| formula | symmetry | theory | remark | highest zone-center phonon [cm-1] | experiment |
|---|---|---|---|---|---|
| aluminum phosphate | P2₁ | DFT-r2SCAN | without LO-TO splitting | 1264 | - |
| Cs3Sb2I9 | P-3m1 | r2SCAN+rVV10 | has imaginary modes; without LO-TO splitting | 168 | highest zone-centre phonon = 166.3 cm⁻¹ (layered polymorph, powder, 300 K, Raman spectroscopy) |
| Na₃La₉O₃(BO₃)₈ | P-62m | DFT-r2SCAN | without LO-TO splitting | 1353 | - |
| tantalum dioxyfluoride | Imma | DFT-r2SCAN | has imaginary modes; without LO-TO splitting | 1050 | - |
| La₂CoCrO₆ | P2₁/c | r2SCAN+U | without LO-TO splitting | 692 | - |
| Mg₂NiO₃ | Immm | r2SCAN+U | without LO-TO splitting | 520 | - |
| B19 VPt | Pmma | DFT-r2SCAN | without LO-TO splitting | 252 | - |
| La5YN6 | C2/m | DFT-r2SCAN | has imaginary modes; without LO-TO splitting | 496 | - |
| LaNb(PO₄)₂(SO₄) | Cc | DFT-r2SCAN | without LO-TO splitting | 1306 | - |
| Mo₉Se₁₁ | Cmcm | DFT-r2SCAN | has imaginary modes; without LO-TO splitting | 305 | - |
| HoMoB₄ | Pbam | DFT-r2SCAN | without LO-TO splitting | 886 | - |
| copper(II) hexafluorozirconate | P-1 | DFT-r2SCAN | without LO-TO splitting | 638 | - |
| hafnium titanate | Cmmm | DFT-r2SCAN | has imaginary modes; without LO-TO splitting | 809 | - |
| cadmium iodide | R-3m | r2SCAN+rVV10 | without LO-TO splitting | 150 | - |
| Cr₂VO₅ | I4₁/amd | r2SCAN+U | without LO-TO splitting | 874 | - |
| pyrite-type palladium pernitride | - | DFT-r2SCAN | without LO-TO splitting | 1418 | - |
| Y₂CoRhO₆ | P2₁/c | r2SCAN+U | without LO-TO splitting | 647 | - |
| CsNa₂Be₆(BO₃)₅ | C2 | DFT-r2SCAN | without LO-TO splitting | 1476 | - |
| Pt2Ga3 | P-3m1 | DFT-r2SCAN | without LO-TO splitting | 219 | - |
| ZnMnFe4O8 | F-43m | r2SCAN+U | without LO-TO splitting | 648 | - |
| bismuth orthoborate | P2₁/c | DFT-r2SCAN | without LO-TO splitting | 1271 | - |
| CoSi(BO₃)₂ | R-3 | r2SCAN+U | without LO-TO splitting | 1263 | - |
| Ca₂Pd₃Ge | R-3m | DFT-r2SCAN | without LO-TO splitting | 238 | - |
| LiSb₃O₈ | P2₁/c | DFT-r2SCAN | without LO-TO splitting | 827 | - |